Simulation summary

Crystal; Space group; System; observed; Method; Result
V2Mn3Ga6; Pmmn; -; -; DFT-PBE; "a 5.215 Å; length of lattice vector b 8.417 Å; unit-cell edge length c 7.388 Å"
W4S5Te3; P3m1; +1% uniaxial strain along [1-100]; -; PBE+D3(BJ); "a 3.296 Å; unit-cell edge length c 25.48 Å; crystal density 8.921 g/cm^3; average nearest-neighbor distance ⟨dNN⟩ 2.519 Å; shortest S–X distance (X in the first shell) 2.416 Å; first-shell S bond distance (max.) 2.445 Å"
GaAlN2; P3m1; -3.6% biaxial strain in the (0001) plane; -; DFT-PBE; "a 3.058 Å; unit-cell edge length c 20.91 Å; crystal density 4.893 g/cm^3; average nearest-neighbor distance ⟨dNN⟩ 1.890 Å; shortest Ga–X distance (X in the first shell) 1.908 Å; first-shell Ga bond distance (max.) 1.969 Å"
beta-antimony telluride; -; at 2 GPa; Sb2Te3 (rhombohedral, R-3m) at ambient pressure: density = 6.5 g/cm³; PBE+D3(BJ); "a 14.94 Å; length of lattice vector b 4.193 Å; unit-cell edge length c 9.359 Å; crystal density 7.111 g/cm^3; average nearest-neighbor distance ⟨dNN⟩ 2.893 Å; shortest Sb–X distance (X in the first shell) 2.885 Å"
tetragonal spinel ZnV2O4; -; -; "a = 5.953, c = 8.374 Å (1.8 K, neutron powder diffraction); ZnV2O4 (Fd-3m): density = 5100 kg/m³"; DFT-PBE; "a 5.913 Å; unit-cell edge length c 8.535 Å; crystal density 5.146 g/cm^3; average nearest-neighbor distance ⟨dNN⟩ 1.982 Å; shortest V–X distance (X in the first shell) 2.015 Å; first-shell V bond distance (max.) 2.044 Å"
tetragonal lead titanate; -; biaxially strained by +1.6% in the (001) plane; unstrained PbTiO3 (tetragonal, P4mm): a = 3.902, c = 4.147 Å, density = 7.999 g/cm³ (single crystal); DFT-PBEsol; "a 3.937 Å; unit-cell edge length c 4.047 Å; crystal density 8.022 g/cm^3; average nearest-neighbor distance ⟨dNN⟩ 2.016 Å; shortest Pb–X distance (X in the first shell) 2.530 Å; first-shell Pb bond distance (max.) 2.812 Å"
trigonal InGa2N2As; P3m1, #156; biaxially strained by -2% in the (11-20) plane; -; DFT-PBEsol; "a 3.509 Å; unit-cell edge length c 8.763 Å; crystal density 6.236 g/cm^3; average nearest-neighbor distance ⟨dNN⟩ 2.069 Å; shortest In–X distance (X in the first shell) 2.150 Å; first-shell In bond distance (max.) 2.161 Å"
monoclinic Cs4As3Cl3; Cm, #8; biaxially strained by -1% in the (001) plane; -; DFT-r2SCAN; "a 10.24 Å; length of lattice vector b 8.931 Å; unit-cell edge length c 9.556 Å; crystal density 3.436 g/cm^3; average nearest-neighbor distance ⟨dNN⟩ 3.070 Å; shortest Cl–X distance (X in the first shell) 3.334 Å"
Dy3Mn6Si2; I-42m; -; -; DFT-PBE; "a 8.966 Å; unit-cell edge length c 9.055 Å"
rhombohedral silver chromium disulfide (AgCrS2); R3m, #160; biaxially strained by -1.5% in the (0001) plane; unstrained AgCrS2 (R3m): a = 3.487 Å; DFT-PBEsol; "a 3.423 Å; unit-cell edge length c 20.23 Å; crystal density 5.436 g/cm^3; average nearest-neighbor distance ⟨dNN⟩ 2.365 Å; shortest S–X distance (X in the first shell) 2.341 Å; first-shell S bond distance (max.) 2.644 Å"
delafossite CuRhO2; R-3m; +3.6% biaxial strain in the (0001) plane; unstrained CuRhO2 (CsCl2I type, R-3m): a = 3.075, c = 17.165 Å; DFT-PBE; "a 3.235 Å; unit-cell edge length c 16.70 Å; crystal density 6.532 g/cm^3; average nearest-neighbor distance ⟨dNN⟩ 1.905 Å; shortest O–X distance (X in the first shell) 1.843 Å; first-shell O bond distance (max.) 2.091 Å"
Pb3S2Se; Immm; -1.5% uniaxial strain along [100]; -; DFT-PBEsol; "a 4.155 Å; length of lattice vector b 5.981 Å; unit-cell edge length c 12.78 Å; crystal density 7.997 g/cm^3; average nearest-neighbor distance ⟨dNN⟩ 2.948 Å; shortest Pb–X distance (X in the first shell) 2.934 Å"
rhombohedral AgAl; R-3m, #166; -; -; DFT-PBEsol; "a 2.913 Å; unit-cell edge length c 13.20 Å; crystal density 6.926 g/cm^3; average nearest-neighbor distance ⟨dNN⟩ 2.769 Å"
trigonal GaAlPSb; P3m1, #156; biaxially strained by +3% in the (0001) plane; -; DFT-PBEsol; "a 4.205 Å; unit-cell edge length c 6.682 Å; crystal density 4.049 g/cm^3; average nearest-neighbor distance ⟨dNN⟩ 2.473 Å; shortest P–X distance (X in the first shell) 2.377 Å; first-shell P bond distance (max.) 2.519 Å"
1T-TiSe2; P-3m1; -0.8% biaxial strain in the (0001) plane; "unstrained TiSe2 (P-3m1): a = 3.533 Å; unstrained TiSe2 (hexagonal, P-3m1): density = 5.26 g/cm³"; rev-vdW-DF2; "a 3.492 Å; unit-cell edge length c 6.011 Å; crystal density 5.383 g/cm^3; average nearest-neighbor distance ⟨dNN⟩ 2.549 Å; shortest Se–X distance (X in the first shell) 2.549 Å; first-shell Se bond distance (max.) 2.549 Å"
monoclinic Mg5ZnO6; C2/m, #12; -1.2% uniaxial deformation along [100]; -; DFT-PBEsol; "a 12.85 Å; length of lattice vector b 2.997 Å; unit-cell edge length c 5.983 Å; crystal density 4.189 g/cm^3; average nearest-neighbor distance ⟨dNN⟩ 2.081 Å; shortest Zn–X distance (X in the first shell) 2.104 Å"
SiO2; P6422; -; a = 5.02, c = 5.48 Å (β-quartz, single crystal, high-temperature phase, stable above 573 C), density = 2.53 g/cm³ (β-quartz, high-temperature form); DFT-r2SCAN; "a 5.062 Å; unit-cell edge length c 5.544 Å; crystal density 2.433 g/cm^3; average nearest-neighbor distance ⟨dNN⟩ 1.609 Å"
rhombohedral Y3Sc3InN7; R3m, #160; biaxially strained by +0.75% in the (0001) plane; -; DFT-PBEsol; "a 3.338 Å; unit-cell edge length c 55.89 Å; crystal density 5.677 g/cm^3; average nearest-neighbor distance ⟨dNN⟩ 2.332 Å; shortest In–X distance (X in the first shell) 2.344 Å; first-shell In bond distance (max.) 2.345 Å"
tetragonal Cu2CdTiTe4; I-42m, #121; +1% uniaxial deformation along [110]; -; DFT-PBE; "a 6.239 Å; unit-cell edge length c 12.23 Å; crystal density 5.567 g/cm^3; average nearest-neighbor distance ⟨dNN⟩ 2.651 Å; shortest Cd–X distance (X in the first shell) 2.869 Å; first-shell Cd bond distance (max.) 2.871 Å"
monoclinic Hf2ZrSe5Te; Cm, #8; -; -; PBE+D3(BJ); "a 14.00 Å; length of lattice vector b 3.744 Å; unit-cell edge length c 8.986 Å; crystal density 7.123 g/cm^3; average nearest-neighbor distance ⟨dNN⟩ 2.679 Å; lattice angle β of the conventional cell 106.1 degrees"
tetragonal MgAl2ZrO6; I-42m, #121; at 5 GPa; -; DFT-PBEsol; "a 5.065 Å; unit-cell edge length c 7.163 Å; crystal density 4.799 g/cm^3; average nearest-neighbor distance ⟨dNN⟩ 1.902 Å; average of the 20 shortest interatomic distances from the Mg site 2.775 Å"
trigonal YSc2N3; P-3m1, #164; +0.8% uniaxial deformation along [1-100]; -; DFT-PBE; "a 3.309 Å; unit-cell edge length c 8.040 Å; crystal density 4.834 g/cm^3; average nearest-neighbor distance ⟨dNN⟩ 2.310 Å; shortest Y–X distance (X in the first shell) 2.389 Å; first-shell Y bond distance (max.) 2.397 Å"
Cu2V2O6Te; C2/m; -; -; PBE+U; "a 5.653 Å; length of lattice vector b 9.604 Å; unit-cell edge length c 6.058 Å; lattice angle β of the conventional cell 107.8 degrees"
Zr3CN2; P-3m1; -1.5% biaxial strain in the (11-20) plane; -; DFT-PBEsol; "a 3.224 Å; unit-cell edge length c 7.817 Å; crystal density 7.313 g/cm^3; average nearest-neighbor distance ⟨dNN⟩ 2.251 Å; shortest N–X distance (X in the first shell) 2.240 Å; first-shell N bond distance (max.) 2.320 Å"
monoclinic YIn2Cu3O6; C2/m, #12; -; -; DFT-PBEsol; "a 5.839 Å; length of lattice vector b 10.11 Å; unit-cell edge length c 6.052 Å; crystal density 5.943 g/cm^3; average nearest-neighbor distance ⟨dNN⟩ 1.914 Å; lattice angle β of the conventional cell 108.8 degrees"
tetragonal ScInN2; P4/mmm, #123; +1.5% uniaxial deformation along [001]; -; DFT-PBEsol; "a 3.201 Å; unit-cell edge length c 4.669 Å; crystal density 6.518 g/cm^3; average nearest-neighbor distance ⟨dNN⟩ 2.263 Å; shortest In–X distance (X in the first shell) 2.263 Å; first-shell In bond distance (max.) 2.335 Å"
Pb2RuSnO6; P4/mmm; at 15 GPa; -; DFT-PBE; "a 3.921 Å; unit-cell edge length c 8.027 Å; crystal density 9.822 g/cm^3; average nearest-neighbor distance ⟨dNN⟩ 2.125 Å; average of the 6 shortest interatomic distances from the Ru site 1.965 Å"
ilmenite lithium niobate; -; at 8 GPa; "LiNbO3 (R-3) at ambient pressure: a = 5.212, c = 14.356 Å (powder, Powder X-ray Rietveld refinement); LiNbO3 (ilmenite, R3c) at ambient pressure: density = 4.628 g/cm³ (single crystal)"; DFT-PBEsol; "a 5.104 Å; unit-cell edge length c 13.55 Å; crystal density 4.817 g/cm^3; average nearest-neighbor distance ⟨dNN⟩ 1.909 Å; shortest O–X distance (X in the first shell) 1.877 Å; first-shell O bond distance (max.) 2.154 Å"
Pb2BiTaO6; R-3; -1% uniaxial strain along [11-20]; -; DFT-PBE; "a 6.160 Å; unit-cell edge length c 14.25 Å; crystal density 9.652 g/cm^3; average nearest-neighbor distance ⟨dNN⟩ 2.158 Å; shortest O–X distance (X in the first shell) 2.011 Å; first-shell O bond distance (max.) 2.019 Å"
orthorhombic ScSbS3; Immm, #71; at 4 GPa; -; DFT-PBE; "a 3.616 Å; length of lattice vector b 5.100 Å; unit-cell edge length c 22.21 Å; crystal density 4.262 g/cm^3; average nearest-neighbor distance ⟨dNN⟩ 2.577 Å; average of the 6 shortest interatomic distances from the S site 2.785 Å"
Hf5Nb3N8; P2/m; -1.5% uniaxial strain along [100]; -; DFT-PBE; "a 6.331 Å; length of lattice vector b 4.492 Å; unit-cell edge length c 7.094 Å; crystal density 11.78 g/cm^3; average nearest-neighbor distance ⟨dNN⟩ 2.209 Å; shortest N–X distance (X in the first shell) 2.180 Å"
monoclinic IrPtSi2; P21/m, #11; biaxially strained by -1.2% in the (001) plane; -; DFT-PBE; "a 5.408 Å; length of lattice vector b 3.536 Å; unit-cell edge length c 6.158 Å; crystal density 12.51 g/cm^3; average nearest-neighbor distance ⟨dNN⟩ 2.419 Å; shortest Si–X distance (X in the first shell) 2.405 Å"